Simulation summary

formula & space group & system & theory & result & lab value \\
\hline
stannic sulfide (SnS$_2$) & Fd$\bar{3}$m & external pressure of 3 GPa & B1WC & calculated energy gap 2.1 eV & SnS2 (hexagonal, P-3m1) at ambient pressure: band gap = 2.3 eV \\
trisilver arsenate (Ag$_3$AsO$_4$) & R3c & +0.5% [11$\bar{2}$0] uniaxial strain & HSE06 & calculated E$_g$^dir 1.420 eV & unstrained Ag3AsO4 (P-43n): band gap = 1.6 eV (powder) \\